When unstrained ZrC (Fm-3m) is measured, the volume is 12.98 Å³/atom (298 K, diffraction). When B1 ZrC (+0.75% biaxial strain in the (001) plane) is calculated with DFT (r2SCAN), the volume is 13.2 Å³ per atom.
We ran DFT-PBEsol on Sn3Se2Te (space group P-3m1) and found that its volume is 27.8 Å³ per atom.
Experimentally, Ca1 Cl2 (Pnnm) has a volume of 28.09 Å³/atom (diffraction). When Ca1 Cl2 (space group Fm-3m, cubic) is calculated with DFT-PBEsol, the volume is 24.2 Å³ per atom.
Measurements on Cd1 Ti2 (I4/mmm) find a volume of 18.36 Å³/atom (diffraction). When Cd1 Ti2 (space group I4/mmm, tetragonal) is calculated with MACE-MPA-0 (machine-learned potential), the volume is 18.3 Å³ per atom.
Experimentally, Ag1 Al1 (R-3m) has a volume of 17.18 Å³/atom (diffraction). We ran DFT (LDA) on Ag1 Al1 (space group P2/m, monoclinic) and found that its volume is 15.8 Å³ per atom.
Experiment gives RbF (Fm-3m) a volume of 22.43 Å³/atom (diffraction). We ran revPBE on rocksalt RbF and found that its volume is 24.5 Å³ per atom.
When NaCl (Fm-3m) at ambient pressure is measured, the volume is 22.19 Å³/atom (diffraction). When B1 NaCl (at 4 GPa) is calculated with PBE+D3(BJ), the volume is 19.6 Å³ per atom.
We ran SevenNet-0 (machine-learned potential) on As1 C1 Na1 O1 (space group R3m, rhombohedral) (remark: doubtful: it relaxed to a cell whose proportions differ from the given one's by over 8%) and found that its volume is 36.4 Å³ per atom.
Measurements on MgH2 (P42/mnm) find a volume of 10.27 Å³/atom (diffraction). We ran DFT (LDA) on tetragonal MgH2 and found that its volume is 9.7 Å³ per atom.
We ran LAK on As2 B1 Ga1 (space group R3m, rhombohedral) (-1.5% biaxial strain in the (0001) plane) and found that its volume is 18.4 Å³ per atom.
Experimentally, Ag (Fm-3m) has a volume of 17.06 Å³/atom (diffraction). We ran DFT-PBEsol on fcc Ag and found that its volume is 16.6 Å³ per atom.
In the lab, ZnTe (P63mc) at ambient pressure shows a volume of 27.59 Å³/atom (diffraction). We ran PET-OMAD-S (machine-learned potential) on hexagonal ZnTe (space group P63mc, hexagonal) (at 1.5 GPa) and found that its volume is 27.2 Å³ per atom.